Q: What does HISS give for CoPt5(10-10) surface in P-62m (4.1 Å film)?
A: The work function is 5.08 eV.

Q: What does vdW-DF-C09 give for Ca2LaCu4Ga2(110) surface in C2/m (7.8 Å film)?
A: The work function is 2.74 eV.

Task: estimate the HSEsol result for a neutral gallium-on-scandium antisite defect (next to 2 Ga, 1 Se and 3 Te) in Sc4GaTe2Se in P2/m (32-atom cell).
Answer: density of states within about 0.4 eV of the Fermi level 0.298 states/eV per atom

Q: What does DFT (LDA) give for germanium incorporated on the indium sublattice in InBi in P-6m2 (1 in 18) (remark: doubtful)?
A: The substitution energy is 0.47 eV.

Q: What does DFT-PBEsol give for a neutral selenium-on-lead antisite defect (site 3 of 4) in Pb7Se6Te in R-3m (42-atom cell) (remark: doubtful: the moment doesn't fit the electron count, so bands are partly filled on this k-mesh)?
A: The net spin moment of the cell is 1.25 μB and the largest spin moment on one atom is 0.344 μB.

Q: What does DFT-PBEsol give for CoCu3(11-20) surface in P-6m2 (6.2 Å film)?
A: The density of states within about 0.2 eV of the Fermi level is 0.736 states/eV per atom, the spin polarisation near the Fermi level is -51.81 % and the largest spin moment on one atom is 1.816 μB.

Task: estimate the GAM result for a neutral vacant nitrogen site (next to 3 In, 1 Sc and 2 Y) in Y2Sc3In3N8 in Cmm2 (32-atom cell, from the pure elements) (remark: doubtful: it includes the strain energy of another functional's geometry).
Answer: formation energy 1.03 eV

Task: estimate the BEEF-vdW result for CaCu2P2(100) surface in P4/nmm (4.0 Å film).
Answer: work function 4.25 eV

Task: estimate the optB88-vdW result for arsenic incorporated on the selenium sublattice (site 3 of 3) in Mg2CdSe3 in Cc (5.56% As).
Answer: net spin moment of the cell 0.999 μB and largest spin moment on one atom 0.280 μB

Task: estimate the DFT-HSE06 result for BaMg3La2(110) surface in P4/mmm (11.3 Å film).
Answer: work function 2.82 eV

Task: estimate the DFT-PBEsol result for Ba2Se3S in P1.
Answer: volume 31.1 Å³ per atom

Task: estimate the DFT-r2SCAN result for aluminum incorporated on the tin sublattice (site 2 of 2) in SnSi3 in P3m1 (1 in 8).
Answer: lattice constant a 3.999 Å, lattice constant c 13.40 Å, mean distance from the doped site to its 4 nearest neighbours 2.425 Å and change in volume per atom -1.328 %

Task: estimate the HISS result for TaN in I41md.
Answer: volume 10.6 Å³ per atom
Measurements on TaN (P6/mmm) find a volume of 11.31 Å³/atom (diffraction).

Q: What does DFT-PBEsol give for Ga2Al4P5Se in Cm (far pair)?
A: The interaction energy of the pair (negative for attraction) is 0.124 eV.

Task: estimate the DFT-PBEsol result for a neutral Ti-on-Hf antisite (site 3 of 5) in Hf5Ti3C8 in P1 (48-atom cell, from the pure elements).
Answer: formation energy 0.33 eV

Q: What does DFT-HSE06 give for BaSrRh6Zn4 in P6/mmm?
A: The formation energy is -0.40 eV per atom.

Q: What does DFT (LDA) give for lithium incorporated on the magnesium sublattice (next to 8 Mg and 6 Zn) in Mg4Zn3 in R-3 (1 in 16)?
A: The density of states within about 0.4 eV of the Fermi level is 0.293 states/eV per atom.

Q: What does DFT-r2SCAN give for a neutral vacant cadmium site in Mg2Ag3Cd3 in P-6m2 (24-atom cell, from the pure elements)?
A: The formation energy is 0.66 eV.

Q: What does r2SCAN+rVV10 give for Bi substituting for Se (site 2 of 3) in HfPt2S3Se3 in P3m1 (1 in 12)?
A: The substitution energy is 2.77 eV.

Q: What does PET-OMat-S (machine-learned potential) give for CaCdFe2Ge4O12 in C2?
A: The shear modulus (Hill average) is 36.99 GPa, the Young's modulus (Hill average) is 98.23 GPa, the highest zone-centre vibration of the computed cell is 771.2 cm⁻¹, the energy of mixing from CaFeGe2O6 and CdFeGe2O6 in the C2/c structure is 0.958 meV/atom, the Poisson's ratio (Hill average) is 0.328 and the longitudinal speed of sound in a polycrystal is 5.436 km/s.

Task: estimate the DFT (LDA) result for Ni4MnFe3 in I4/mmm.
Answer: magnetocrystalline anisotropy (positive for an easy axis) 0.061 meV/atom, magnetocrystalline anisotropy per volume (positive for an easy axis) 0.951 MJ/m³, orbital moment of the most magnetic element 0.019 μB, Poisson's ratio (Hill average) 0.284, longitudinal speed of sound in a polycrystal 6.535 km/s and transverse speed of sound in a polycrystal 3.591 km/s

Q: What does r2SCAN+D3(BJ)-ATM give for a neutral vacant oxygen site (next to 2 Ir and 1 Ti) in TiIrO4 in Pmn21 (48-atom cell, from the pure elements)?
A: The formation energy is 3.66 eV.

Q: What does DFT-HSE06 give for SrSnF6(001) surface in Fm-3m (4.4 Å film)?
A: The electron affinity is 2.59 eV.

Task: estimate the MACE-MPA-0 (machine-learned potential) result for a neutral vacant gallium site (site 1 of 3) in Ga3AlN3P in Pm (32-atom cell, from the pure elements).
Answer: formation energy 2.89 eV